Within DFT (PBEsol), AuSn2Sb (10-10) (space group R-3m) (6.1 Å slab) is found to have a surface energy of 0.5 J/m2. BiSO3F (space group P21/m) was studied in hybrid DFT (HSE06), where its computed band gap equals 4.4 eV. Within r²SCAN+rVV10, Ni2PTe2 (space group P63/mmc) is found to have a formation energy of -0.3 eV/atom. Within DFT (PBEsol), the (001) surface of Sc4TiSb5 (space group I4/mmm) (14.4 Å film) is found to have a surface energy of 0.6 J/m2. ZrTiGe (001) (space group I4/mmm) (22.3 Å slab) was studied in hybrid DFT (HSE06) (remark: doubtful: it includes the strain energy of another functional's geometry), where its surface energy equals 1.7 J/m2. Within HISS, Hf5Rh4Zn (101) (space group P4/mmm) (12.9 Å slab) is found to have a density of states within about 0.2 eV of the Fermi level of 0.527 states/eV per atom. Nb2WTiO8 (010) (space group Cmmm) (6.9 Å slab) was studied in DFT (PBEsol), where its surface energy equals 1.0 J/m2. Within DFT (PBEsol), Au2SiO3 (space group Cc) is found to have a formation energy of -1.2 eV/atom. A substitutional Y impurity at the Sn site (Y_Sn) in pyrite-type tin dioxide (on 1 of 8 sublattice sites) was studied in DFT (r2SCAN), where its lattice constant a equals 5.159 Å, its mean distance from the doped site to its 6 nearest neighbours equals 2.255 Å and its change in volume per atom equals 3.394 %. Within RS-DDH, a substitutional Be impurity at the Zn site (Be_Zn) in kesterite copper zinc germanium sulfide (on 1 of 4 sublattice sites) is found to have a computed widest gap near the Fermi level of 1.734 eV and a computed gap between filled and empty levels of 1.734 eV. In experiments on undoped Cu2ZnGeS4 (I-4), the band gap is 2.07 eV (300 K, optical transmission). Within optPBE-vdW, ScTiSi (001) (space group P4/nmm) (14.3 Å slab) is found to have a work function of 3.4 eV. Within DFT (PBEsol), ordered In0.75Ga0.25P0.25Sb0.75 (11-20) (space group R3m) (11.1 Å slab) is found to have an electron affinity of 4.0 eV. A neutral vanadium vacancy (Vac_V) in V2MoB6 (space group P6/mmm) (54-atom cell, μi = μi(pure element)) was studied in hybrid DFT (HSE06) (remark: doubtful: it includes the strain energy of another functional's geometry), where its formation energy equals 1.8 eV. V5Sn (space group Cmmm) was studied in DFT (PBEsol), where its density of states within about 0.4 eV of the Fermi level equals 0.965 states/eV per atom. Mg5Cu (space group P-62m) was studied in DFT (r2SCAN), where its density of states within about 0.2 eV of the Fermi level equals 0.262 states/eV per atom. Within HISS, CrPdP (10-10) (space group P-62m) (5.5 Å slab) is found to have a net magnetic moment of 1.1 μB/atom. The (10-10) surface of In3SbTe2 (space group P-3m1) (3.7 Å film) was studied in hybrid DFT (HSE06), where its computed band gap equals 0.0 eV. Within MACE-MPA-0 (machine-learned potential), SrNiCu2 (space group R-3m) is found to have a shear modulus (Hill average) of 27.86 GPa, a Young's modulus (Hill average) of 71.49 GPa, an elastic constant C11 of 138.1 GPa, an elastic constant C12 of 55.41 GPa, an elastic constant C13 of 11.83 GPa and an elastic constant C33 of 87.72 GPa. VNb2TaO8 (010) (space group Imm2) (6.8 Å slab) was studied in hybrid DFT (HSE06) (remark: not the ground state), where its ionization energy equals 4.5 eV. Within DFT (PBEsol), a neutral Ga vacancy (V_Ga) in Ca2AuGa (space group Fm-3m) (32-atom cell, μi = μi(pure element)) is found to have a formation energy of 0.6 eV. Within hybrid DFT (HSE06), a substitutional Li impurity at the Nb site (Li_Nb) in Mg3Nb6O11 (space group P-3m1) (on 1 of 12 sublattice sites) (remark: doubtful: it includes the strain energy of another functional's geometry) is found to have a substitution energy of 1.7 eV. Within MS0, the (100) surface of CaPdMnGe2 (space group I-4m2) (4.1 Å film) is found to have a work function of 3.5 eV. A substitutional Fe impurity at the Ni site (Fe_Ni) in SrNi2F6 (space group P-31m) (on 1 of 6 sublattice sites) was studied in DFT (PBEsol), where its net spin moment of the cell equals 14 μB and its largest spin moment on one atom equals 3.651 μB. Within DFT (r2SCAN), La2AgCu3As4 (space group C222) is found to have a density of states within about 0.4 eV of the Fermi level of 0.187 states/eV per atom. ordered Sr0.25Ca0.75Cu (space group P3m1) was studied in SevenNet-l3i5 (machine-learned potential), where its shear modulus (Hill average) equals 9.73 GPa, its Young's modulus (Hill average) equals 25.74 GPa, its elastic constant C11 equals 54.69 GPa, its elastic constant C12 equals 34.44 GPa, its elastic constant C13 equals 11.17 GPa and its elastic constant C33 equals 24.57 GPa. PrTiGe (space group P4/nmm) was studied in DFT (PBEsol), where its volume equals 21 Å³/atom. When it is measured, the volume is 22.24 Å³/atom (diffraction). Within DFT (PBEsol), ordered Ba1.5Sr1.5Mg (100) (space group Immm) (8.9 Å slab) is found to have a density of states within about 0.2 eV of the Fermi level of 1.290 states/eV per atom. A (100)-oriented film of W2RuNi (~8 Å slab cut parallel to {110} of the tetragonal parent structure, with Ir occupying the outermost Ni sites) was studied in DFT (PBEsol), where its density of states within about 0.2 eV of the Fermi level equals 1.024 states/eV per atom. A neutral Pt-on-Ta antisite (site 1 of 2) in TaPt (space group Pmma) (24-atom cell, Ta-rich) was studied in PET-MAD-S 1.6 (machine-learned potential), where its formation energy equals 1.3 eV. Within DFT (PBEsol), ordered NbMo0.5W0.5PtAl5 (space group Fmm2) is found to have a computed band gap of 0.0 eV. Within MACE-MPA-0 (machine-learned potential), the (100) surface of Pt8Ge (space group I4/mmm) (16.5 Å film) is found to have a surface energy of 1.6 J/m2. Within hybrid DFT (HSE06), a (10-11)-oriented film of Ir3Sn4 (≈7 Å thick, Sn → Pb substitution at the outermost Sn sites) is found to have a computed band gap of 0.0 eV.